Calculated properties

When Nd4Mn2CoGa16 (space group P4/mmm, No. 123) is calculated with GGA-PBE, the volume is 19.0 Å³ per atom.
We ran GGA-PBE on calcite-type GaBO3 and found that its volume is 8.9 Å³ per atom. Experimentally, it has a volume of 8.53 Å³/atom (100 K, diffraction).
We ran SevenNet-l3i5 (machine-learned potential) on Zr2CoCu (space group Pm, No. 6) and found that its volume is 17.1 Å³ per atom.
We ran PET-MAD-S 1.6 (machine-learned potential) on Al2PAs (space group R3m) and found that its volume is 21.7 Å³ per atom.
When InTe (space group C2/m, No. 12) is calculated with PBEsol+D3(BJ), the volume is 28.0 Å³ per atom. In experiments on InTe (Fm-3m), the volume is 29.22 Å³/atom (diffraction).
We ran r²SCAN on Al2Cu (space group P-3m1) and found that its volume is 14.3 Å³ per atom. As measured, Al2Cu (I4/mcm) has a volume of 14.96 Å³/atom (diffraction).
When FeCo7 (space group Cmm2, No. 35) (uniaxially strained by -1% along [010]) is calculated with GGA-PBE, the volume is 10.9 Å³ per atom.
When Ge3C2 (space group R3m, No. 160) is calculated with GFN1-xTB (tight binding), the volume is 15.4 Å³ per atom.
When WRuO4 (space group P-42_1m, No. 113) ((001) in-plane biaxial strain of +1%) is calculated with PET-OMat-S (machine-learned potential), the volume is 11.4 Å³ per atom.
We ran PET-OMat-S (machine-learned potential) on SnGe2Te2Se (space group P1) and found that its volume is 28.8 Å³ per atom.
We ran CHGNet 0.3.0 (machine-learned potential) on PdNiGe2 (space group P21/m) (-3% biaxial strain in the (010) plane) and found that its volume is 15.1 Å³ per atom.
We ran GGA-PBE on CdHgSTe (space group Pmm2, No. 25) ((001) in-plane biaxial strain of +0.5%) and found that its volume is 31.3 Å³ per atom.
We ran PBE+D3(BJ) on LaLiH2F2 (space group R3m, No. 160) and found that its volume is 12.0 Å³ per atom.
We ran revPBE+D3(BJ) on AuBiSe2 (space group P3m1) and found that its volume is 27.5 Å³ per atom.
When MnO2 (space group P4_2nm, No. 102) (uniaxially strained by +1% along [110]) is calculated with r²SCAN, the volume is 9.2 Å³ per atom. When unstrained MnO2 (P42/mnm) is measured, the volume is 9.26 Å³/atom (diffraction).
When Ag (space group Fm-3m) is calculated with r²SCAN, the volume is 17.4 Å³ per atom. Experimentally, it has a volume of 17.06 Å³/atom (diffraction).
We ran GGA-PBE on zinc blende GaBi (2 GPa) and found that its volume is 32.0 Å³ per atom.
When TaNb2MoCo8 (space group R3m, No. 160) ((0001) in-plane biaxial strain of +1%) is calculated with MACE-MPA-0 (machine-learned potential), the volume is 12.8 Å³ per atom.
When ordered PbSe0.5Te0.5 (space group R-3m, No. 166) ((0001) in-plane biaxial strain of +0.5%) is calculated with GFN1-xTB (tight binding), the volume is 28.0 Å³ per atom.
When orthorhombic PtSi (space group Pnma, No. 62) (uniaxially strained by -1% along [100]) is calculated with GGA-PBEsol, the volume is 14.8 Å³ per atom. Experiment gives unstrained PtSi (Pnma) a volume of 14.79 Å³/atom (diffraction).
We ran SevenNet-0 (machine-learned potential) on sphalerite ZnTe and found that its volume is 29.6 Å³ per atom. Measurements on ZnTe (F-43m) find a volume of 28.22 Å³/atom (diffraction).
When HfTi5N6 (space group C2/m) (+1.6% biaxial strain in the (010) plane) is calculated with LAK, the volume is 10.4 Å³ per atom.
We ran PET-OMat-S (machine-learned potential) on YCo3 (space group R-3m, No. 166) ((0001) in-plane biaxial strain of -2.4%) and found that its volume is 14.0 Å³ per atom. In the lab, unstrained YCo3 (R-3m) shows a volume of 14.77 Å³/atom (diffraction).
We ran GGA-PBE on CdTe (space group P6_422, No. 181) (uniaxially strained by -2% along [0001]) and found that its volume is 32.7 Å³ per atom. In experiments on unstrained CdTe (F-43m), the volume is 34.01 Å³/atom (diffraction).